compound  symmetry  system  functional  remark  result  expt.
Ni2PdPtSi2  P21/m  periodic 2/2 multilayer  DFT-PBEsol  -  mean atomic volume 12.5 Å3/atom  -
CuInSeS  P-4  periodic 2/2 multilayer  LDA+U  -  calculated bandgap 0.33 eV  CuInSeS (I-42d): band gap 1.25 eV (powder, diffuse reflectance)
AlInSe2  P4/mmm  1 + 1 superlattice  DFT (LDA)  -  compression modulus 69 GPa  -
MnAl2Ge  P63/mmc  -  EV93  -  N(E) within ~0.4 eV of EF 0.555 states/eV per atom  -
SrCaAu2Zn2  Pmc21  1 + 1 superlattice  r²SCAN+SOC  doubtful: it includes the strain energy of another functional's geometry  enthalpy of formation -0.64 eV/atom  -
U2SOTe2  P21/m  2 + 2 superlattice  SevenNet-l3i5 (machine-learned potential)  -  modulus of rigidity (Hill average) 24.82 GPa; polycrystalline Young's modulus (Hill) 65.15 GPa; Hill-averaged Poisson ratio 0.313; polycrystalline longitudinal sound velocity 3.167 km/s; isotropic aggregate VS 1.654 km/s; elastic Debye temperature θD 191.6 K  -
CoTeS  Pmn21  -  BEEF-vdW  -  N(E) within ~0.4 eV of EF 0.508 states/eV per atom; spin polarisation in the vicinity of the Fermi level 18.73 %; largest local magnetic moment (spin contribution) 0.956 μB  -
Sc2MnFeCoAl  P21/m  periodic 1/1 multilayer  rMS-RPBEl  -  net magnetic moment μ 0.58 μ_B/atom  -